Compound, Symmetry, Case, Functional, Remark, Result, experimental value
hexagonal Cu₃Ir, P6₃/mmc, -, PET-OMAD-S (machine-learned potential), -, ΔH_f 0.14 eV per atom, -
Pb3SnTe4, C2/m, -, HSE, -, average nearest-neighbor distance around Te (CN = 6) 3.238 Å, -
orthorhombic AgAsS, Pnma, -, HSE, doubtful: it includes the strain energy of another functional's geometry, ΔH_f -0.14 eV per atom, -
USb2O6, C2/m, -, HSE06+D3(BJ), -, volume 14.5 Å³/atom, volume = 14.96 Å³/atom (diffraction)
tetragonal MnFe₃, P4/mmm, -, GGA-PBEsol, -, volume 10.9 Å³/atom, -
NiSnBi2, P3m1, -, HSE, -, average DOS within approximately ±0.4 eV of the Fermi level 0.410 states/eV per atom, -
AlB2-type yttrium diboride, -, -, LDA (VWN), -, theoretical bandgap energy 0.00 eV, "band gap = 0 eV (metallic, no gap)"
cubic CaLaGa₄, F-43m, -, HSE, -, average DOS within approximately ±0.4 eV of the Fermi level 0.461 states/eV per atom, -
cubic Gd₃GaO, Pm-3m, -, GGA-PBEsol, -, magnetization M 4.21 μB/atom, -
monoclinic BaSrMgZnSi₂, Pm, 2:2 superlattice, PET-OMAD-S (machine-learned potential), -, volume 24.9 Å³/atom, -
tetragonal Fe₂Co₄AlGa, P4/mmm, 1:1 superlattice, MACE-MPA-0 (machine-learned potential), -, incompressibility 214 GPa, -
tetragonal ErPdAsP, P4/nmm, -, r²SCAN, -, magnetization M 0.65 μB/atom, -
monoclinic IrGa₂, C2/m, -, GGA-PBEsol, -, average DOS within approximately ±0.4 eV of the Fermi level 0.264 states/eV per atom, -
rhombohedral CrGeO₂, R-3m, -, PBEsol+DMFT, -, largest screened d-shell local moment in the paramagnetic phase 2.909 μ_B; largest instantaneous d-electron local moment 3.055 μ_B, -
BaSrTi2O6, Pmm2, 1 + 1 superlattice, SevenNet-l3i5 (machine-learned potential), -, volume 12.9 Å³/atom, -
tetragonal Ca₂SnPbAsP, P4mm, 1:1 superlattice, GGA-PBEsol, -, average DOS within approximately ±0.4 eV of the Fermi level 0.235 states/eV per atom; Hill shear modulus 25.20 GPa; Young's modulus E in the Hill approximation 63.83 GPa; elastic stiffness constant C11 79.60 GPa; elastic stiffness constant C12 50.07 GPa; elastic stiffness constant C13 17.17 GPa, -